Simulation summary

| crystal | symmetry | case | method | remark | result | measured |
|---|---|---|---|---|---|---|
| SrTiNiAs2 | I-4m2 | on the lattice of SrVNiAs2 | GGA-PBEsol | - | density of states N(E) averaged over approximately EF ± 0.2 eV 0.221 states/eV per atom | - |
| Ga3Al5N4As4 | R3m | - | PET-MAD-S 1.6 (machine-learned potential) | - | compression modulus 105 GPa | - |
| URbO3Cl | P21/m | uniaxial strain ∥ [100]: +3% | HSE06 hybrid DFT | - | calculated energy gap 3.8 eV | - |
| Ni6TiSi | P4/mmm | - | PET-OMat-S (machine-learned potential) | - | c44 126.6 GPa; Voigt-Reuss-Hill Poisson ratio ν_VRH 0.298; aggregate compressional wave velocity VP 6.449 km s⁻¹; polycrystalline transverse sound velocity 3.462 km s⁻¹; Debye characteristic temperature from elastic data 514.6 K | - |
| C4OS5 | Pc | at 8 GPa | rVV10 | - | average volume per atom 14 Å^3/atom | C4OS5 (Pc) at ambient pressure: volume = 18.66 Å³/atom (294 K, diffraction) |
| Y8Te3 | R-3m | under 4 GPa | r2SCAN meta-GGA | - | calculated energy gap 0.0 eV | - |
| SnPb5Se6 | P-3m1 | uniaxial strain ∥ [0001]: +2% | GFN1-xTB (tight binding) | - | average volume per atom 25 Å^3/atom | - |
| Pt2Mg | Fd-3m | - | EAM (force field) | - | G_VRH 51.39 GPa; modulus of elasticity (Hill average) 139.7 GPa; c11 236.9 GPa; c12 129.5 GPa; c44 49.90 GPa; Voigt-Reuss-Hill Poisson ratio ν_VRH 0.359 | - |
| GaScY2N4 | I-4m2 | - | r2SCAN meta-GGA | - | average volume per atom 13 Å^3/atom | - |
| Co4CuSe8 | F-43m | +0.5% biaxial strain in the (111) plane | PET-OMat-S (machine-learned potential) | - | strain energy 0.245 meV/atom; average in-plane normal stress (+ tensile, − compressive) 0.409 GPa | - |
| Li3PO4 | I-42m | - | r2SCAN+D4 | doubtful | directionally averaged hole effective mass (harmonic mean) 5.149 mₑ | - |
| PbSi6C3Ge4 | R3m | - | SCAN | - | density of states N(E) averaged over approximately EF ± 0.4 eV 0.092 states/eV per atom | - |
| β-tellurium trioxide | - | uniaxial strain ∥ [0001]: -0.8% | HSE06 hybrid DFT | - | effective mass of electrons 0.54 mₑ | - |
| Zr4N | Cmce | - | GAM | doubtful: it includes the strain energy of another functional's geometry | E_form -0.5 eV/atom | - |
| Zr3HfSiO10 | R3m | - | GGA-PBEsol | - | average volume per atom 10 Å^3/atom | - |
| Al3B2P3As2 | R3m | - | HSE06 hybrid DFT | - | calculated energy gap 1.2 eV | - |
| C16H8Br2P2O2 | P21/c | - | r2SCAN+D3(BJ) | doubtful: the cells may differ in a second way, such as a distortion that only some of them made, so their differences needn't come from the stated change | softest optical mode frequency at q = 0 (negative if unstable) -42.58 cm⁻¹ | - |
| HfCdGa2 | P4/mmm | - | MS-PBEl | - | E_form -0.3 eV/atom | - |
| FeCu2 | Fmmm | on the lattice of FeIr2 | PBEsol+DMFT | - | maximum long-time d-shell magnetic moment in the paramagnetic phase 2.522 μB; max. instantaneous d moment 2.719 μB | - |
| Na2TeF6 | P-31m | P-31m order with 33% unlike pairs | PET-MAD-S 1.6+D3(BJ) (machine-learned potential) | - | maximum phonon frequency at Γ (simulation cell) 513.8 cm⁻¹; relative energy vs. P312 ordering 364.3 meV/atom | - |
| Sn2TiS5Se | Cm | - | rev-vdW-DF2 | - | E_form -0.7 eV/atom | - |
| BaSrCa4P2As2 | I4mm | on the lattice of BaSrCa4P2Sb2 | r2SCAN meta-GGA | - | calculated energy gap 1.6 eV | - |
| Cd3Pb2Se3Te2 | R3m | in the Hg2Cd3Se3Te2 lattice | HSE06 hybrid DFT | - | calculated energy gap 1.0 eV | - |
| CuSbAs2 | I-42d | - | SevenNet-0 (machine-learned potential) | - | E_form 0.1 eV/atom | - |
| MgRh2S4 | Fd-3m | on the lattice of MnRh2S4 | r2SCAN meta-GGA | - | G_VRH 36.50 GPa; modulus of elasticity (Hill average) 99.65 GPa; c11 155.0 GPa; c12 107.1 GPa; c44 48.40 GPa | - |
| Cd4Se2STe | P1 | ordering with P1 symmetry, 60% of pairs unlike | PET-OMat-S (machine-learned potential) | - | relative energy vs. Cm ordering -2.938 meV/atom | - |
| Ga3AlSb4 | Amm2 | - | r2SCAN meta-GGA | - | calculated energy gap 0.5 eV | - |
| IrSrO3 | Imma | - | MACE-MPA-0 (machine-learned potential) | - | E_form -1.7 eV/atom | - |
| CsCoCl3 | P63/mmc | - | DFT-LDA | - | net spin moment 0.6 μB/atom | - |
| Cd5Hg3Se6Te2 | R3m | +1.5% uniaxial strain along [1-100] | Stillinger-Weber (force field) | - | strain energy 1.230 meV/atom; σ (uniaxial, tension positive) 0.906 GPa | - |
| Sc2NiIn8 | P4/mmm | - | r2SCAN+rVV10 | - | average volume per atom 21 Å^3/atom | - |
| CdNa2Br4 | Cmmm | uniaxial [001] strain of -2.25%, laterally clamped | HSE06 hybrid DFT | - | effective mass of electrons 0.37 mₑ | - |